Calculated properties

compound, space group, system, measured, method, remark, result
cinnabar-type CdTe, P3221, -, "CdTe (cubic, F-43m): density 5.86 g/cm³", PBE, -, volumetric mass density 6.176 g/cm^3; mean distance to the closest neighbouring atom 2.892 Å; a-axis lattice constant 4.619 Å; cell length c 10.48 Å; mean distance between the cadmium site and the 2 closest atoms 2.892 Å
CdI2-type HfS2, -, -, "band gap 2.02 eV (300 K, transmittance and thermoreflectance)", rev-vdW-DF2, -, computed VBM–CBM gap 1.0 eV
Mn3Al4O6F6, "I-43m, #217", -, -, r²SCAN, -, magnetic moment per atom 0.8 Bohr magnetons per atom
W2SSe3, "P-6m2, #187", "P-6m2 configuration, 15% heteroatomic pairs", -, PBE+D3(BJ), -, volumetric mass density 9.168 g/cm^3; mean distance to the closest neighbouring atom 2.504 Å; a-axis lattice constant 3.247 Å; cell length c 25.27 Å
TaNbCN, "R3m, #160", -, -, PET-MAD-S 1.6 (machine-learned potential), -, ΔE relative to the R-3m ordered structure (25% unlike pairs) -8.022 meV atom⁻¹
ψ-Au3In2, -, ε_biax = +2% in the (0001) plane, -, r²SCAN, -, density of electronic states g(E) within roughly 0.2 eV on either side of the Fermi level 0.263 states/eV per atom; E(ε) − E(0) 7.773 meV atom⁻¹; average in-plane stress (σ_xx + σ_yy)/2 (tensile > 0) 2.894 GPa
Zn2SSe, "P3m1, #156", -, -, CHGNet 0.3.0+D3(BJ) (machine-learned potential), without LO-TO splitting, ω_max(Γ) 281 cm⁻¹
Sb2Te3, -, "atomically thin sheet, in-plane ε_xx = ε_yy = +2%", -, PBE, -, ionization potential (IP) 5.1 eV
W4Cr3, C2/m, -, -, PBEsol, -, density of electronic states g(E) within roughly 0.2 eV on either side of the Fermi level 0.669 states/eV per atom
Sr2FeBiO6, Fm-3m, -, -, LDA, not the ground state; doubtful, density of electronic states g(E) within roughly 0.2 eV on either side of the Fermi level 0.198 states/eV per atom; near-E_F spin polarization -83.63 %
InGa2BN4, Cm, at 20 GPa, -, PBEsol, -, largest B–ligand distance in the first coordination shell 1.723 Å; ΔV/V -8.681 %
α-Fe, -, -, "longitudinal speed of sound 5.85 km/s (polycrystal, 293 K), transverse speed of sound 3.24 km/s (α, 298 K), Debye temperature 470 K (α (bcc), ferromagnetic)", LAK, doubtful, longitudinal wave speed c_L in a polycrystal 5.721 km s⁻¹; polycrystalline transverse sound velocity 3.008 km s⁻¹; Θ_D (elastic) 430.5 K
Sr3CoIrO6, "R-3c, #167", "+4.5% biaxial strain in (0001), no Poisson relaxation", -, CHGNet 0.3.0 (machine-learned potential), -, E(ε) − E(0) 30.06 meV atom⁻¹; average in-plane stress (σ_xx + σ_yy)/2 (tensile > 0) 6.918 GPa
BaCdF4, R-3m, -, -, PBEsol, -, computed VBM–CBM gap 3.8 eV
LiSrGaP2, I-4m2, -1% uniaxial strain along [110], -, HSE06@PBE, -, computed minimum direct band gap 1.603 eV
SnMgO2, -, "atomically thin sheet, in-plane ε_xx = ε_yy = -1%", -, PET-MAD-S 1.6 (machine-learned potential), -, E(ε) − E(0) 0.990 meV atom⁻¹; average in-plane stress (tensile positive) -1.153 N/m
NbWCN, "P3m1, #156", ε_biax = +2.4% in the (0001) plane, -, PBE, doubtful, E(ε) − E(0) 24.97 meV atom⁻¹
SrTiGeO5, "P2_1/c, #14", ε_biax = -2.4% in the (001) plane, -, PBEsol, -, largest Sr–ligand distance in the first coordination shell 2.635 Å; lattice strain perpendicular to the (001) planes 1.736 %
In3Al2GaP3As3, "Cm, #8", -, -, PBEsol, -, a-axis lattice constant 7.078 Å; b-axis length 12.26 Å; cell length c 7.065 Å; volumetric mass density 4.516 g/cm^3; mean distance to the closest neighbouring atom 2.428 Å; β angle of the conventional unit cell 109.5 °
Ga6AlSb2As5, "Cm, #8", -, -, GFN1-xTB (tight binding), -, mean atomic volume 25 A^3/atom
RhCoAl2, "P4/mmm, #123", -, -, PBE, -, magnetic moment per atom 0.1 Bohr magnetons per atom
In3Ga4P7, "R3m, #160", ε_biax = -1.5% in the (0001) plane, -, GFN1-xTB (tight binding), -, mean atomic volume 23 A^3/atom
elpasolite Cs2LiYCl6, "Fm-3m, #225", ε_biax = -1% in the (110) plane, unstrained Cs2LiYCl6 (Fm-3m): band gap 7.5 eV (estimate from optical spectroscopy), HSE06@PBE, -, computed VBM–CBM gap 6.5 eV
Pb2CGe, P63mc, -, -, PBE, -, density of electronic states g(E) within roughly 0.2 eV on either side of the Fermi level 0.406 states/eV per atom